## Ga3AlN4 in Cm, No. 8, (010) plane strained biaxially by -3%
DFT (PBE) results
energy relative to the unstrained structure: 24.36 meV atom⁻¹
mean biaxial stress (tension positive): -11.29 GPa

## Sb2SeTe2 in R3m
GW (G₀W₀@PBE) results
calculated electronic band gap: 0.22 eV
observed: Sb2SeTe2 (R-3m): band gap 0.34 eV (296 K, optical transmission)

## TaSe2, sheet, on the lattice of TaS2
PET-OMat-S (machine-learned potential) results
frequency of the lowest Γ-point optical mode (negative values denote imaginary frequencies): 141.6 cm-1

## TaNbO5 in Pm, No. 6, uniaxial strain ε = -1.5% along [100]
DFT (PBE) results
lattice constant a: 3.808 Å
b lattice parameter: 3.885 Å
c: 6.886 Å
mass per unit volume: 5.987 g cm⁻³
average distance from each atom to its closest neighbor: 1.933 Å
minimum first-shell distance around O: 1.878 Å

## TaTiSi2 in Pmc2_1, No. 26
DFT (PBEsol) results
remark: doubtful
density of states at the Fermi energy: 0.457 states/eV per atom

## TaAlN2 in P-6, No. 174
DFT (PBEsol) results
density of states within about 0.4 eV of the Fermi energy: 0.209 states/eV per atom

## L12 Pd3Sn in Pm-3m, -0.5% uniaxial strain along [111]
DFT (PBE) results
energy relative to the unstrained structure: 0.235 meV atom⁻¹
tension-positive uniaxial stress: -0.895 GPa

## Sc5InN6 in P2/m, No. 10
hybrid DFT (HSE06) results
calculated electronic band gap: 1.55 eV

## Mg2CdZnO4 in Imm2, No. 44
DFT (PBE) results
formation enthalpy: -1.86 eV per atom

## LuScSi2O7 in C2/c, No. 15
SevenNet-l3i5 (machine-learned potential) results
volume per atom: 12.3 A^3/atom

## InGa2BP4 in P3m1, P3m1 order with 10% unlike pairs
PET-MAD-S 1.6 (machine-learned potential) results
configurational energy relative to the ordered P3m1 structure containing 20% unlike pairs: -0.875 meV atom⁻¹

## Ba2ZrSnO6 in Fm-3m, No. 225, fixed Ba2TiSnO6 cell
WC results
remark: doubtful
conduction-band effective mass: 1.03 m₀